Simulation summary

AlB2-type ZrB2 in P6/mmm, at 2.5 GPa by RPBE => density of states within about 0.2 eV of the Fermi level 0.100 states/eV per atom, Drude plasma energy (mean over directions) 4.408 eV, Drude plasma energy (in the basal plane) 4.462 eV, Drude plasma energy (along c) 4.299 eV, resistivity times mean free path, ρλ (mean over directions) 22.85 10⁻¹⁶ Ω m², resistivity times mean free path, ρλ (in the basal plane) 22.37 10⁻¹⁶ Ω m²
Cr3Si-type AlMo₃, on the lattice of Mo3Ga by PBEsol => density of states within about 0.2 eV of the Fermi level 0.418 states/eV per atom
4H-Ag in P63/mmc, started as P63/mmc by LDA => density of states within about 0.2 eV of the Fermi level 0.274 states/eV per atom
rocksalt CdSe by r2SCAN => density of states within about 0.2 eV of the Fermi level 0.187 states/eV per atom, mean Fermi velocity 3.064 10⁵ m/s, energy relative to the wurtzite structure 106.6 meV/atom
β-Sn by revPBE => density of states within about 0.2 eV of the Fermi level 0.456 states/eV per atom, mean Fermi velocity 13.15 10⁵ m/s
Nb2ZrCN2 in P3m1 by r²SCAN+SOC => density of states within about 0.2 eV of the Fermi level 0.426 states/eV per atom
Heusler AlCu₂Zr by AM05 => density of states within about 0.2 eV of the Fermi level 0.311 states/eV per atom, mean Fermi velocity 7.185 10⁵ m/s
AgNi₂Sn in Fm-3m by LDA => density of states within about 0.2 eV of the Fermi level 0.520 states/eV per atom, mean Fermi velocity 6.626 10⁵ m/s
hcp Re in P63/mmc by vdW-DF-C09 => density of states within about 0.2 eV of the Fermi level 0.780 states/eV per atom, Drude plasma energy (mean over directions) 7.793 eV, Drude plasma energy (in the basal plane) 7.149 eV, Drude plasma energy (along c) 8.944 eV, resistivity times mean free path, ρλ (mean over directions) 5.778 10⁻¹⁶ Ω m², resistivity times mean free path, ρλ (in the basal plane) 6.824 10⁻¹⁶ Ω m²
SnGe in F-43m, +3% biaxial strain in the (001) plane by r2SCAN => density of states within about 0.2 eV of the Fermi level 0.029 states/eV per atom, energy relative to the unstrained cell 13.75 meV/atom, mean in-plane stress, positive in tension 2.527 GPa
C15 ZrMo2 in Fd-3m, -2.4% biaxial strain in the (001) plane by PBEsol => density of states within about 0.2 eV of the Fermi level 0.546 states/eV per atom, Drude plasma energy (mean over directions) 5.130 eV, Drude plasma energy (in the basal plane) 5.013 eV, Drude plasma energy (along c) 5.355 eV, resistivity times mean free path, ρλ (mean over directions) 11.39 10⁻¹⁶ Ω m², resistivity times mean free path, ρλ (in the basal plane) 11.82 10⁻¹⁶ Ω m²
AgInSe2 in R-3m by PBEsol => density of states within about 0.2 eV of the Fermi level 0.339 states/eV per atom, mean Fermi velocity 4.726 10⁵ m/s, shear modulus (Hill average) 19.47 GPa, Young's modulus (Hill average) 53.73 GPa, elastic constant C11 112.9 GPa, elastic constant C12 55.76 GPa
AlRuTi₂ in Fm-3m by PBE => density of states within about 0.2 eV of the Fermi level 0.928 states/eV per atom, mean Fermi velocity 2.327 10⁵ m/s
fcc Li by WC => density of states within about 0.2 eV of the Fermi level 0.490 states/eV per atom, mean Fermi velocity 8.081 10⁵ m/s, Drude plasma energy (mean over directions) 6.696 eV, resistivity times mean free path, ρλ (mean over directions) 9.368 10⁻¹⁶ Ω m²; vs experimental value: Li (Im-3m): plasma energy = 6.4 eV (Drude fit to optical data)
MoSi2 in P6422, on the lattice of CrSi2 by PBE => density of states within about 0.2 eV of the Fermi level 0.023 states/eV per atom
CdZn in Fd-3m by r2SCAN => density of states within about 0.2 eV of the Fermi level 0.330 states/eV per atom, mean Fermi velocity 16.10 10⁵ m/s, Drude plasma energy (mean over directions) 10.89 eV, resistivity times mean free path, ρλ (mean over directions) 6.575 10⁻¹⁶ Ω m²